GePtO4 in I41md
functional: LDA
remark: doubtful: it includes the strain energy of another functional's geometry
formation energy from the elements: -1.46 eV per atom

TiVF6 in I4/mmm
functional: r²SCAN
formation energy from the elements: -3.52 eV per atom

Sc2H2IBr3 in P3m1
functional: RPA@r²SCAN
formation energy from the elements: -1.47 eV per atom

MgYAsO in P4/nmm
functional: MACE-MPA-0 (machine-learned potential)
formation energy from the elements: -1.99 eV per atom

Ba2I3Br in P-3m1
functional: GGA-PBEsol
formation energy from the elements: -1.98 eV per atom

Tl2MnSiTe4 in I-42m
functional: MS-B86bl
remark: doubtful: it includes the strain energy of another functional's geometry
formation energy from the elements: -0.26 eV per atom

Al3Rh in P63/mmc
functional: HSE
remark: doubtful: it includes the strain energy of another functional's geometry
formation energy from the elements: -0.81 eV per atom

FeTi4Zr2As2 in Amm2
functional: HSE
remark: doubtful: it includes the strain energy of another functional's geometry
formation energy from the elements: -0.48 eV per atom

iron platinum in R-3m
functional: SevenNet-l3i5 (machine-learned potential)
formation energy from the elements: -0.13 eV per atom
experiment: FePt (P4/mmm): formation enthalpy -45.9 kJ/mol (give or take 0.02)

In4AgCu3Hf4Mg4 in P-43m
functional: GGA-PBEsol
formation energy from the elements: -0.06 eV per atom

Ti2CN in C2/m
functional: rMS-RPBEl
remark: doubtful: it includes the strain energy of another functional's geometry
formation energy from the elements: -1.30 eV per atom

Pd2Yb in Fd-3m
functional: r²SCAN
remark: doubtful: two programs disagree under PBEsol
formation energy from the elements: -0.93 eV per atom

BiPd6Ta in P4/mmm
functional: rMS-RPBEl
formation energy from the elements: -0.37 eV per atom

Ni6SiC2F6 in P-31m
functional: r²SCAN+rVV10
formation energy from the elements: -0.87 eV per atom

RhTiP in Pnma
functional: r²SCAN+SOC
remark: doubtful: it includes the strain energy of another functional's geometry
formation energy from the elements: -1.25 eV per atom

In2AlMnCa in P4/mmm
functional: r²SCAN
remark: not the ground state; doubtful
formation energy from the elements: -0.01 eV per atom